First-principles data

cubic ordered In0.5Al0.5Sb (space group F-43m)
functional: PBE+rVV10L
calculated band gap: 0.54 eV

monoclinic Ga1 In10 Sn1 (space group C2)
functional: r²SCAN
calculated band gap: 0.00 eV

TiTa (space group Cmmm), on the lattice of HfTa
functional: RPBE
calculated band gap: 0.00 eV

monoclinic Ge2 S5 Sb2 (space group Cm)
functional: GGA-PBEsol
remark: doubtful: the gap is so narrow that the bands may be crossed or inverted
calculated band gap: 0.14 eV

vacancy-ordered double perovskite Rb2TeCl6 (space group Fm-3m)
functional: AM05
calculated band gap: 2.49 eV
observed: optical gap = 2.38 eV (300 K, diffuse reflectance)

rhombohedral In3 O6 Sb1 (space group R3)
functional: HSE06@PBE
calculated band gap: 2.19 eV

monoclinic Al3 As2 Ga1 P2 (space group Pm), +0.8% strain applied along the [001] axis
functional: HSE06@PBE
calculated band gap: 2.01 eV

monoclinic ordered W0.5Mo0.5Si2 (space group C2/m), +2% biaxial strain in (001), no Poisson relaxation
functional: GGA-PBEsol
calculated band gap: 0.00 eV

trigonal ordered Sn0.25Si0.75 (space group P3m1), pressure: 1.5 GPa
functional: WC
calculated band gap: 0.00 eV

hexagonal Br1 Cl2 Na3 (space group P-6m2), +3% (0001) biaxial strain
functional: HSE06+D3(BJ)
calculated band gap: 5.23 eV

trigonal As2 Ca1 Cd2 (space group P-3m1), -1% (0001) biaxial strain
functional: GGA-PBE
calculated band gap: 0.22 eV

monoclinic Cd1 O3 Sn1 (space group Cm)
functional: GGA-PBE
remark: doubtful: the gap is so narrow that the bands may be crossed or inverted
calculated band gap: 0.11 eV
observed: Cd1 O3 Sn1 (Pnma): optical gap = 3.0 eV (at an unstated temperature)

orthorhombic ordered Mg0.5Zn0.5O (space group Pmn21), -1.6% strain applied along the [001] axis
functional: HSE
calculated band gap: 3.38 eV
observed: Mg0.5Zn0.5O (alloy): band gap = 4.5 eV (film, metastable solid solution)

hexagonal ordered GaSe0.5S0.5 (space group P63mc)
functional: PBEsol+D3
calculated band gap: 1.15 eV

tetragonal BaCu2S2, +2% strain applied along the [100] axis
functional: GW (G0W0@PBE)
calculated band gap: 0.82 eV
observed: unstrained BaCu2S2 (phase not stated): band gap = 2.3 eV

trigonal ordered InSe0.625S0.375 (space group P3m1), sheared by +0.75% between the [1-100] and [11-20] axes
functional: BLYP+D3
calculated band gap: 0.45 eV